rhombohedral SiGe [R-3m], +0.75% (0001) biaxial strain by LAK -> electron band mass 0.29 mₑ
stannite Cu2CdSnSe4 [I-42m], at 1 GPa by DFT (PBEsol) -> mean atomic volume 23.7 A^3/atom; vs experimental value: Cu2CdSnSe4 (I-42m) at ambient pressure: volume = 24.26 Å³/atom (diffraction)
tetragonal HfSiO4 [I-4m2] by GW (G0W0 from PBE) -> calculated bandgap energy 6.09 eV; vs experimental value: HfSiO4 (amorphous): band gap = 6.0 eV
EuGe4Si2 [Cmcm] by PBE+U -> length of lattice vector a 4.632 Å, lattice parameter b 10.77 Å, length of lattice vector c 12.12 Å
tetragonal potassium mercury fluoride (K2HgF4) [I4/mmm] by DFT (LDA) -> mean atomic volume 18.2 A^3/atom
hexagonal hafnium tantalum nitride (HfTaN2) [P-6m2] by RPBE+SOC -> near-Fermi-level density of states (DOS, window half-width ≈ 0.2 eV) 0.319 states/eV per atom, mean carrier speed at the Fermi energy 4.887 10⁵ m/s
marcasite-type RuAs2 [Pnnm], +2.4% (001) biaxial strain by PW91 -> frequency of the lowest Γ-point optical mode (negative values denote imaginary frequencies) 119.7 cm-1
rhombohedral Li2SbNbO6 [R3] by DFT (PBE) -> mean atomic volume 10.7 A^3/atom
hexagonal titanium germanide (TiGe) [P6_3/mmc], P63/mmc symmetry prior to optimization by DFT (PBEsol) -> mean atomic volume 20.9 A^3/atom
tetragonal Mo2AuGa intermetallic [P4/mmm] by DFT (PBEsol) -> mean atomic volume 15.4 A^3/atom
trigonal lanthanum yttrium oxide (LaYO3) [P-3m1] by HSE06@PBE -> calculated bandgap energy 5.77 eV
tetragonal Ru6GeSi [P4/mmm] by RPBE -> near-Fermi-level density of states (DOS, window half-width ≈ 0.2 eV) 1.661 states/eV per atom, spin polarisation near the Fermi level -7.83 %, maximum spin magnetic moment on a single atom 0.333 μB
trigonal titanium oxide (TiO2) [P3_221], +1.6% (0001) biaxial strain by GFN1-xTB (tight binding) -> frequency of the lowest Γ-point optical mode (negative values denote imaginary frequencies) 49.07 cm-1
NiO, sheet, +2.4% uniaxial strain in its plane, at right angles to a shortest lattice vector, other dimensions held by rigid-ion Morse (force field) -> energy relative to the unstrained structure 8.044 meV per atom, uniaxial membrane stress (negative in compression) 2.524 N/m
rhombohedral In2Ga2As3Sb [R3m], -0.75% uniaxial strain parallel to [0001] by SevenNet-l3i5 (machine-learned potential) -> energy relative to the unstrained structure 0.346 meV per atom, stress along the uniaxial loading direction (positive for tension) -0.512 GPa
tetragonal manganese nickel zinc oxide (Mn5Ni4Zn3O16) [P-4m2] by PBE+U -> formation energy -1.67 eV per atom
monoclinic sodium lithium manganese oxide (NaLiMn3O6) [C2], +3% uniaxial strain parallel to [100] by CHGNet 0.3.0 (machine-learned potential) -> mean atomic volume 11.4 A^3/atom
tetragonal RbKSb2O6 [P4/mmm] by DFT (PBEsol) -> mean atomic volume 12.9 A^3/atom
cubic Mo3Pt intermetallic [Pm-3m] by DFT (LDA) -> near-Fermi-level density of states (DOS, window half-width ≈ 0.2 eV) 0.828 states/eV per atom
trigonal indium aluminum nitride (InAl2N3) [P3m1] by DFT (PBEsol) -> θ_D^el 607.8 K
tetragonal Cd2AsH [P4/mmm] by DFT (PBE) -> elastic constant C13 42.27 GPa, elastic constant C33 86.28 GPa, elastic constant C44 15.52 GPa, Poisson's ratio (Hill) 0.408
CdZnTe2 [P3m1], -0.75% biaxial strain in the (0001) plane by PBEsol+D3 -> electron band mass 0.09 mₑ
Re2S3Se, sheet, on the lattice of W2S3Se by DFT (r2SCAN) (remark: doubtful: the cells may differ in a second way, such as a distortion that only some of them made, so their differences needn't come from the stated change) -> work function 4.75 eV
gamma-Zn3P2O8 [P21/c] by MACE-MPA-0 (machine-learned potential) -> formation energy -2.09 eV per atom; vs experimental value: Zn3P2O8 (phase not stated): formation enthalpy = -2892 kJ/mol (298 K)